DFT results

With optB88-vdW, we obtain for Na2PdH6 in Fm-3m (+1% uniaxial strain along [001]) an energy difference ΔE with respect to the unstrained lattice of 0.125 meV per atom and a σ_uniaxial (tensile > 0) of 0.370 GPa.

Calculations on α-AgGaO₂ in R-3m (at 5 GPa) with M06-SX yield a calculated band-gap energy of 2.54 eV. In experiments on AgGaO2 (R-3m) at ambient pressure, the optical gap is 2.38 eV (optical onset).

Calculations on Fe2CoGe in P4/mmm (+0.5% biaxial strain in the (100) plane) with DFT-HSE06 yield a magnetic moment of 2.01 Bohr magnetons per atom. Experimentally, unstrained Fe2CoGe (F-43m) has a saturation moment per atom of 1.25 μB (polycrystal, 5 K, SQUID magnetometry at 5 T).

Calculations on GaInNAs in Pmn2₁ (-3% biaxial strain in the (001) plane, other dimensions held) with r²SCAN+SOC yield a calculated band-gap energy of 0.00 eV.

Calculations on chalcopyrite CuBSe₂ with DFT-r2SCAN yield a formation energy of -0.19 eV per atom.

With DFT-r2SCAN, we obtain for rocksalt PbTe (+0.75% uniaxial strain along [110]) an average volume per atom of 35.0 Å³ per atom. Measurements on unstrained PbTe (Fm-3m) find a volume of 33.90 Å³/atom (diffraction).

Calculations on Ca₃BAsO₃ in P6₃/mmc with DFT-PBEsol yield a polarization-averaged long-wavelength refractive index of 2.305 and a birefringence Δn (n_e − n_o) of -0.144.

With TASK, we obtain for CdZn3S4 in P-4m2 a calculated minimum direct band gap of 3.338 eV. Experiment gives Cd0.25Zn0.75S (alloy, P63mc) a band gap of 3.2 eV (film, optical absorption).

With DFT-PBEsol, we obtain for Co₂FeAl in Fm-3m an average volume per atom of 11.1 Å³ per atom.

Calculations on CdGa₄P₄S in R3m with HLE16 yield a harmonic mean of the directional hole effective masses of 0.336 m_0.

With PET-MAD-S 1.6+D3(BJ) (machine-learned potential), we obtain for BeZnTe₂ in I-42d a bulk modulus B of 53 GPa.

With DFT-PBEsol, we obtain for HfAuNiZn in F-43m a D(E) averaged from about 0.2 eV below to about 0.2 eV above E_F of 0.602 states/eV per atom and a Fermi velocity averaged over the Fermi surface of 5.123 10⁵ m/s.

Calculations on Li2TiTeO6 in Fm-3m with DFT-PBEsol yield an average volume per atom of 11.2 Å³ per atom.

Calculations on zircon-type BiVO₄ (+0.75% biaxial strain in the (001) plane) with DFT-PBEsol yield an energy difference ΔE with respect to the unstrained lattice of 0.907 meV per atom and an average in-plane stress (tensile positive) of 1.333 GPa.

Calculations on HfMo₂O₈ in P-3m1 with HSE06+D3 yield a calculated minimum direct band gap of 4.944 eV.

With SevenNet-l3i5 (machine-learned potential), we obtain for HfAgCu in I4mm an average volume per atom of 16.8 Å³ per atom.